Compound	Symmetry	Case	Theory	Remark	Result	measured
GeCoSi	Pnma	-	PET-OMat-S (machine-learned potential)	-	formation energy -0.11 eV atom⁻¹	-
Hf4O4TeS3	I4mm	I4mm order with 43% unlike pairs	HSE06+D3	-	computed VBM–CBM gap 2.12 eV	-
InGa3PSb3	Amm2	+1.5% biaxial strain in the (100) plane	PBEsol	-	strain energy 3.981 meV/atom; ⟨σ_∥⟩ (tension positive) 1.623 GPa	-
Rh6MnCuGa8	I4/mmm	-	MACE-MPA-0 (machine-learned potential)	without LO-TO splitting	highest optical phonon frequency at Γ 217 1/cm	-
Ca2PdAu3In2	P3m1	at 1 GPa	LDA	-	density of states N(E) averaged over approximately E_F ± 0.2 eV 0.461 states/eV per atom	-
InAuAs2	C2/m	-1.6% biaxial strain in the (001) plane	PET-OMat-S (machine-learned potential)	-	strain energy 3.659 meV/atom; ⟨σ_∥⟩ (tension positive) -1.549 GPa	-
Ti3Pt2NiSi3	P3m1	+2% uniaxial strain along [11-20], other dimensions held	AK13	doubtful	electron effective mass m* 0.59 m_0	-
Ti3Ir	Fm-3m	-	HSE06	not the ground state	computed VBM–CBM gap 0.00 eV	Ti3Ir (Pm-3n): band gap = 0 eV (a metal, no gap)